Computed values

With PBEsol, we obtain for Ti3Co3SiGe2 (P-62m, no. 189) a density of states at the Fermi level of 1.014 states/eV per atom and a largest spin moment on one atom of 0.000 μB.
With LDA, we obtain for rock salt LuS (Fm-3m, no. 225) a volume of 18 Å³ per atom. Experiment gives it a volume of 18.82 Å³/atom (diffraction).
With PBEsol, we obtain for Li2Cu2SeTe (P4mm, no. 99) (remark: doubtful) a hole mass (harmonic mean over directions) of 0.292 m_e.
With LDA, we obtain for La2Ag2Hf3O10 (I4/mmm, no. 139) (at the lattice parameters of La2Ag2Ti3O10) (remark: doubtful) a hole mass (harmonic mean over directions) of 1.946 m_e.